melilite-type dicalcium magnesium disilicate | revPBE+D3 | shear modulus of a randomly oriented polycrystal 38.0 GPa | effective isotropic Young modulus Y 99.9 GPa | isotropic Poisson's ratio 0.315 | elastic stiffness constant C11 147 GPa | elastic stiffness constant C12 80.6 GPa | elastic stiffness constant C13 50.1 GPa [lab value: C11 = 175 GPa (295 K, piezoelectric resonance), C13 = 66 GPa (295 K, piezoelectric resonance)]
BaCuSF (barium copper sulfur fluoride) [P4/nmm] | r²SCAN | E_form -2.26 eV per atom
kagome-staircase nickel orthovanadate | BLYP | theoretical E_g^dir 1.04 eV [lab value: band gap = 2.35 eV (Kagome staircase, commensurate antiferromagnetic state, single crystal, 1.6 K, optical absorption)]
LiTi2O4 spinel | r2SCAN+D3 (remark: without LO-TO splitting) | highest optical phonon frequency at Γ 645 cm⁻¹ [lab value: LiTi2O4 (Fd-3m): highest zone-centre phonon = 625.4 cm⁻¹ (film, 294 K, polarised Raman scattering)]
cementite-type Pd3Si | vdW-DF2 | unit-cell parameter a 6.040 Å | unit-cell parameter b 7.829 Å | c-axis length 5.533 Å [lab value: a = 5.735, b = 7.555, c = 5.26 Å (diffraction, on the paper's own axes)]
orthorhombic cesium sulfate | PBE | E_form -1.86 eV per atom [lab value: formation enthalpy = -1443 kJ/mol (orthorhombic)]
Pb4Ga4GeS12 [P-421c] | PBE0 | E_form -0.69 eV per atom
Ba2TiO4 [P21/c] | rVV10 | theoretical E_g^dir 4.17 eV
Be4B (tetraberyllium boride) [P4/nmm] | BEEF-vdW | bulk modulus K 144 GPa [lab value: bulk modulus = 132 GPa (ceramic, contains BeO and BeB2 impurities and some porosity)]
rutile-type iridium oxide | PBEsol | unit-cell parameter a 4.475 Å | c-axis length 3.152 Å [lab value: a = 4.505, c = 3.159 Å (diffraction)]
NaInTe2 [I4/mcm], on the r2SCAN+rVV10 structure | G₀W₀@r2SCAN, plus r2SCAN's shift by spin-orbit coupling | theoretical E_g^dir 1.88 eV
wurtzite silver iodide | RPBE | bulk modulus K 19 GPa [lab value: bulk modulus = 24 GPa (295 K)]